Computed values

1. orthoferrosilite (FeSiO3): r2SCAN+U ρ 3.97 g/cc, E_hull (compound itself excluded from the hull) 0 meV atom⁻¹ [measured: density 3.998 g/cm³ (ferrosilite, at STP)]
2. Ba2In2SnN4 in P-1: DFT-r2SCAN (remark: the magnetic order is undecided) net spin moment 0.0 μ_B/atom
3. orthorhombic AlGaMnTe3Se in Pmn21, no. 31: DFT-HSE06 calculated Eg (direct) 1.28 eV
4. monoclinic Pb3CdZn2O12H6 in P21/c, no. 14: r2SCAN+rVV10 E_form -1.2 eV/atom
5. monoclinic Cu5Si3 in P21/m, no. 11: DFT-r2SCAN volume 14 Å^3/atom
6. orthorhombic PdFeP in Pnma, no. 62: DFT-r2SCAN volume 13 Å^3/atom
7. spinel MnCr2S4 in Fd-3m: DFT-r2SCAN G 37 GPa, E-modulus 97 GPa
8. monoclinic Rh2MgCaO5 in C2/m, no. 12: DFT-r2SCAN ρ 5.59 g/cc, E_hull (compound itself excluded from the hull) 97 meV atom⁻¹, atomization energy per atom 5.07 eV/atom
9. monoclinic FeCoLi4S4 in Pc, no. 7: DFT-r2SCAN G 14 GPa, E-modulus 37 GPa
10. monoclinic PdCaO2 in C2/m, no. 12: a learned potential, on a structure that the potential relaxed and DFT didn't MLIP-relaxed volume (no DFT relaxation) 12.92 Å^3/atom, energy of formation ΔEf from a machine-learned interatomic potential at the geometry optimized with that potential rather than DFT -1.915 eV/atom, MLIP energy above competing phases (MLIP-relaxed structure, no DFT relaxation) 86 meV atom⁻¹
11. tetragonal W2PbO6 in P4/mmm, no. 123, no spin: DFT-r2SCAN volume 13 Å^3/atom
12. Ti3S4F in C2/m: r2SCAN+rVV10 volume 17 Å^3/atom
13. cubic LiH in F-43m, no. 216: r2SCAN+rVV10 net spin moment 0.0 μ_B/atom
14. trigonal Rh3F4 in P3, no. 143: DFT-r2SCAN (remark: the magnetic order is undecided) maximum local magnetic moment 0.42 μB, volume magnetization μ0M 0.03 T, abs((N_↑ − N_↓)/(N_↑ + N_↓)) at EF 2 %
15. monoclinic SnMnBi2S6 in C2/m, no. 12: r2SCAN+rVV10 E_form -0.6 eV/atom
16. orthorhombic HfBa2RaO5 in Immm, no. 71: DFT-r2SCAN ρ 7.68 g/cc, atomization energy per atom 6.10 eV/atom
17. rhombohedral Al4PdNiFe2 in R-3m, no. 166, double counting: fixed, bands: pbesol, kelvin: 600: PBEsol+DMFT at 600 K with a fixed double counting share of the density of states projected onto magnetic ions at the poorer gap edge in dynamical mean-field theory (0 if there is no gap or a wide band sets it) 0.00 %
18. CoS2 in P-3m1: a learned potential, on a structure that the potential relaxed and DFT didn't MLIP-relaxed volume (no DFT relaxation) 14.78 Å^3/atom, energy of formation ΔEf from a machine-learned interatomic potential at the geometry optimized with that potential rather than DFT -0.351 eV/atom, MLIP energy above competing phases (MLIP-relaxed structure, no DFT relaxation) 161 meV atom⁻¹ [measured: CoS2 (Pa-3): volume 14.16 Å³/atom (295 K, diffraction), formation enthalpy -153.13 kJ/mol (298 K)]
19. PtOF2 in P21/c: r2SCAN+rVV10 calculated band-gap energy 1.2 eV
20. tetragonal Au2SrO4 in I41/a, no. 88: r2SCAN+rVV10 G 46 GPa, E-modulus 121 GPa
21. TiW2O6 in P21/c: r2SCAN+U ρ 8.38 g/cc, E_hull (compound itself excluded from the hull) 11 meV atom⁻¹
22. GdScB4 in P6/mmm: DFT-r2SCAN net spin moment 1.2 μ_B/atom
23. Co2O3 in I-4m2: r2SCAN+U+rVV10 E_form -0.9 eV/atom
24. thoreaulite (Ta2SnO6): the RPA on formation and cohesion (on r2SCAN's orbitals) RPA cohesive energy 6.49 eV/atom